Simulation summary

[HSE06] monoclinic K2Ti6O13 (space group C2/m): calculated band gap = 4.70 eV
[HSE06] monoclinic WTeO5 (space group P2_1): calculated band gap = 3.93 eV
[r2SCAN] monoclinic Ca4HF7 (space group Pm): calculated band gap = 6.20 eV
[rev-vdW-DF2] cubic Cs2KInCl6 (space group Fm-3m): calculated band gap = 3.53 eV
[r2SCAN+rVV10] ilmenite-type MgGeO3 (space group R-3): calculated band gap = 4.88 eV [experimental value: MgGeO3 (Pbca): optical gap 5.68 eV (polycrystal, 295 K, diffuse reflectance)]
[HSE06] BiAl2S4 (space group P4/nnc): calculated band gap = 3.38 eV
[HSE06] orthorhombic Li2CuBr2Cl (space group Cmc2_1): calculated band gap = 3.45 eV
[HSE06] hexagonal KCa(CO3)F (space group P-6m2): calculated band gap = 6.17 eV
[r2SCAN+rVV10] orthorhombic NbS3 (space group Pnma): calculated band gap = 0.54 eV [experimental value: NbS3 (type II, P21/m): band gap 0.38 eV (Peierls gap 2Δ of the charge-density-wave state)]
[HSE06] Cs2ThO3 (space group C2/m): calculated band gap = 4.38 eV
[GW (G0W0 from r2SCAN)] monoclinic Y2GeO5 (space group C2/c): calculated band gap = 6.59 eV
[r2SCAN] Cs2Rb2(N3)3Br (space group Pn-3): calculated band gap = 4.37 eV